First-principles data

| compound | symmetry | case | theory | remark | mean atomic volume [Å3/atom] | experiment |
|---|---|---|---|---|---|---|
| tetragonal NbRb3O8 | I-42m, #121 | - | HSE | - | 17.3 | - |
| tetragonal TaAs (tantalum arsenide) | I41md, #109 | -2% uniaxial strain along [100] | optPBE-vdW | - | 17.8 | - |
| BaMn2N3 | Cmcm | - | r²SCAN | - | 15.0 | - |
| As2SbTe3 | P-3m1 | - | r2SCAN+rVV10 | - | 28.6 | - |
| orthorhombic Al5Ni6Ge | Cmmm, #65 | - | r²SCAN | - | 11.8 | - |
| Ta2In3 | P4/m | - | HSE | - | 19.9 | - |
| stannite CdCu2SiTe4 | - | -1.2% biaxial strain in the (110) plane | GGA-PBEsol | - | 27.0 | - |
| monoclinic Tl2Ba3P4 | C2/c, #15 | - | r²SCAN | - | 31.1 | - |
| trigonal BiScH2ClI3 | P3m1, #156 | - | HSE06+D3 | - | 24.5 | - |
| tetragonal LaBaN | P4/nmm, #129 | - | vdW-DF3-opt1 | - | 30.2 | - |
| Sc2Ti2CdSb | I4mm | - | SevenNet-l3i5 (machine-learned potential) | - | 21.2 | - |
| cubic perovskite silver tantalate | - | - | r²SCAN | - | 12.4 | AgTaO3 (R3c): volume = 12.10 Å³/atom (diffraction) |
| Ba2SrSn2O7 | I4/mmm | at 5 GPa | GGA-PBEsol | - | 14.4 | - |
| monoclinic GaAlSb2O8 | Cm, #8 | - | GGA-PBEsol | - | 12.2 | - |
| OsSbP | Pmn21 | - | rSCAN | - | 18.1 | - |
| Mn6GaGe | P4/mmm | - | r²SCAN | not the ground state; doubtful: it relaxed to a cell whose proportions differ from the given one's by over 8% | 13.8 | - |
| monoclinic Al3InN3Sb | Cm, #8 | - | r²SCAN | - | 16.2 | - |
| Cs2Te5 | C2/m | - | PET-MAD-S 1.6 (machine-learned potential) | - | 43.1 | - |
| NbRu4Al3 | Cmmm | -1.6% biaxial strain in the (100) plane | r²SCAN | - | 13.6 | - |
| Ag2InBS4 | I-4 | - | GGA-PBEsol | - | 19.6 | - |
| monoclinic NiPdGe2 | P21/m, #11 | - | rev-vdW-DF2 | - | 15.4 | - |
| tetragonal BiZrLu | P4/nmm, #129 | - | r²SCAN | - | 25.7 | - |
| tetragonal TiTaN | P4/nmm, #129 | - | r²SCAN | - | 12.6 | - |
| CdSiP2 | I-42d | +0.75% biaxial strain in the (001) plane | r²SCAN | - | 21.4 | - |